Within HSEsol, MgSc2S4 (space group Fd-3m) is found to have a theoretical direct band gap of 2.53 eV, a mass density of 2.72 g cm⁻³ and an energy above the convex hull of competing phases of -5 meV/atom. As measured, it has a band gap of 3.0 eV (powder, 300 K, optical).
Within r²SCAN, AlMnBa2AsO3 (space group #129) is found to have a theoretical direct band gap of 0.71 eV.
ZrMg2Br6 (space group #156) was studied in HSE06, where its theoretical direct band gap equals 1.78 eV.
MnLaAsO6 (space group #149) was studied in HSE06, where its theoretical direct band gap equals 4.43 eV.
Within HSE06, α-MnNaO2 (space group #12) is found to have a theoretical direct band gap of 3.86 eV and a mass density of 4.22 g cm⁻³. Experiment gives MnNaO2 (β, Pmmn) a density of 4.2 g/cm³.
In2PS (space group #10) was studied in HSE06, where its theoretical direct band gap equals 1.42 eV.
Within HSE06, SnMg4Te2 (space group #156) is found to have a theoretical direct band gap of 1.21 eV.
Cu3LuS3 (space group #148) was studied in HSE06, where its theoretical direct band gap equals 2.51 eV. As measured, Cu3LuS3 (trigonal, P-3) has a band gap of 1.5 eV (thermal gap from conductivity).
Al2Be2O5 (space group #12) was studied in HSE06, where its theoretical direct band gap equals 8.03 eV, its mass density equals 3.38 g cm⁻³ and its energy above the convex hull of competing phases equals 258 meV/atom.
Within HSE06, Sr2As2O3Se2 (space group #15) is found to have a theoretical direct band gap of 3.22 eV.
Within r²SCAN, Gd4O5Se (space group #164) is found to have a theoretical direct band gap of 2.63 eV.
Within HSE06, LaO2 (space group #12) is found to have a theoretical direct band gap of 4.25 eV.
KSiBO4 (space group P31c) was studied in HSE06, where its theoretical direct band gap equals 7.31 eV.
LaScTeO6 (space group P312) was studied in HSE06, where its theoretical direct band gap equals 5.19 eV, its mass density equals 5.36 g cm⁻³ and its energy above the convex hull of competing phases equals 2 meV/atom.
InEuBS4 (space group #9) was studied in r2SCAN+rVV10, where its theoretical direct band gap equals 0.28 eV.
Within r2SCAN+rVV10, VCs2Te3 (space group #12) is found to have a theoretical direct band gap of 0.73 eV.